DFT results

Within PET-MAD-S 1.6 (machine-learned potential), Y2TlAs3 (P-6m2) is found to have a formation energy per atom of -0.94 eV/atom.
A sheet of Ge2SSe was studied in revTPSS, where its conduction band minimum below the vacuum level equals 3.36 eV.
VTiC2 (R-3m) (-1% (11-20) biaxial strain) was studied in GFN1-xTB (tight binding), where its cell volume per atom equals 9.0 Å3/atom.
trigonal tellurium (P3221) (-1.5% (0001) biaxial strain) was studied in PBE+D3(BJ), where its lowest optical phonon frequency at Γ (imaginary shown as negative) equals 79.43 cm^-1.
CdGa2As2 (Cmmm) (at 6 GPa) was studied in DFT-LDA (remark: doubtful), where its density of states N(E) averaged over approximately EF ± 0.2 eV equals 0.372 states/eV per atom.
TiBiFe2O6 (R3) was studied in rSCAN, where its density of states N(E) averaged over approximately EF ± 0.2 eV equals 0.691 states/eV per atom and its largest local magnetic moment (spin contribution) equals 3.743 μB.
Within r2SCAN meta-GGA, Ni4PtMn5 (P4/mmm) is found to have a magnetic moment of 2.34 μB per atom.
HfTaMo2Si4 (Pmmm) was studied in DFT (PBE), where its density of states N(E) averaged over approximately EF ± 0.2 eV equals 0.575 states/eV per atom.
Within PET-OMat-S (machine-learned potential), beta-quartz silica (+1% (0001) biaxial strain) is found to have a cell volume per atom of 14.1 Å3/atom. When unstrained SiO2 (P6222) is measured, the volume is 13.23 Å³/atom (diffraction).
Lu2Sc2InGa2N7 (Imm2) was studied in DFT (PBEsol), where its hole eff. mass (directional harmonic avg.) equals 0.427 m_0.
Within DFT (PBE), NbRb3O8 (I-42m) is found to have a cell volume per atom of 17.8 Å3/atom.
Within DFT-LDA, PdCo3Si8 (Pmmm) is found to have a cell volume per atom of 13.0 Å3/atom.
Within DFT (PBEsol), Ga4SbP3As2 (Cm) (-1% biaxial strain in the (001) plane) is found to have a lattice parameter a of 12.62 angstrom, a lattice constant b of 3.909 angstrom, a lattice parameter c of 10.35 angstrom, a crystal density of 4.759 g/cm^3, a mean nearest-neighbor separation of 2.404 angstrom and a shortest Ga nearest-neighbour distance of 2.338 angstrom.
Sn3ZrSe8 (P-3m1) (-0.75% (0001) biaxial strain) was studied in DFT-LDA, where its cell volume per atom equals 24.3 Å3/atom.
CdSnO3 (cadmium metastannate) (C2/m) was studied in SevenNet-l3i5 (machine-learned potential), where its formation energy per atom equals -1.35 eV/atom.
L12 Ag3Au (Pm-3m) (on the lattice of Ag3In) was studied in BLYP (remark: doubtful), where its Fermi velocity averaged over the Fermi surface equals 10.23 10⁵ m/s.
AlGaN2 (R3m) was studied in r2SCAN meta-GGA, where its lowest optical phonon frequency at Γ (imaginary shown as negative) equals 186.5 cm^-1.
cubic barium titanate (Pm-3m) was studied in r2SCAN meta-GGA, where its formation energy per atom equals -3.45 eV/atom. Experimentally, BaTiO3 (P4mm) has a formation enthalpy of -397.6 kcal/mol, or -3.448 eV/atom (298 K).
Al5In3As8 (P3m1) was studied in DFT (PBEsol), where its cell volume per atom equals 24.8 Å3/atom.
SiGeS4 (P21) was studied in PBE+D3 (remark: doubtful: it includes the strain energy of another functional's geometry), where its formation energy per atom equals -0.46 eV/atom.
Hf2CSn MAX phase (P63/mmc) was studied in DFT (PBE), where its density of states N(E) averaged over approximately EF ± 0.2 eV equals 0.382 states/eV per atom.
HgAuLu6 (Pm-3) was studied in DFT (PBE), where its density of states N(E) averaged over approximately EF ± 0.2 eV equals 1.172 states/eV per atom.
Within r2SCAN meta-GGA, CdZnS2 (P-4m2) is found to have a lowest optical phonon frequency at Γ (imaginary shown as negative) of 71.32 cm^-1.
SnSSe (C2/m) (uniaxial strain ∥ [010]: -0.75%) was studied in PBE+D3(BJ), where its lattice parameter a equals 13.51 angstrom, its lattice constant b equals 3.731 angstrom, its lattice parameter c equals 6.503 angstrom, its crystal density equals 5.300 g/cm^3, its mean nearest-neighbor separation equals 2.630 angstrom and its shortest Se nearest-neighbour distance equals 2.710 angstrom.
Within CHGNet 0.3.0 (machine-learned potential), a freestanding sheet of Ga2SeS (remark: without LO-TO splitting) is found to have a maximum zone-center phonon frequency (no LO-TO splitting) of 269 cm^-1.
Within MS2, MoCrC (P3m1) (remark: doubtful: it includes the strain energy of another functional's geometry) is found to have a formation energy per atom of 0.12 eV/atom.
Ti3WSe5TeS2 (P3m1) was studied in r2SCAN+rVV10, where its density of states N(E) averaged over approximately EF ± 0.4 eV equals 0.293 states/eV per atom.
FeHfGe (P-62m) (-3% biaxial strain in (10-10), no Poisson relaxation) was studied in PET-MAD-S 1.6 (machine-learned potential), where its elastic strain energy equals 36.62 meV/atom and its mean in-plane stress σ∥ (positive = tensile) equals -14.07 GPa.
NbPtS4 (C2/m) (at 1.5 GPa) was studied in PBE+D3(BJ), where its cell volume per atom equals 18.2 Å3/atom.
Within DFT (PBE), Sn2Au3Cu3 (P-6m2) is found to have a density of states N(E) averaged over approximately EF ± 0.2 eV of 0.267 states/eV per atom.
ScInGa2O6 (R3) (+4.5% shear strain between [1-100] and [11-20]) was studied in PET-OMat-S (machine-learned potential), where its elastic strain energy equals 5.348 meV/atom and its shear stress σs equals 3.377 GPa.
Within SCAN, PbSiBi2 (R3m) is found to have a density of states N(E) averaged over approximately EF ± 0.2 eV of 0.449 states/eV per atom.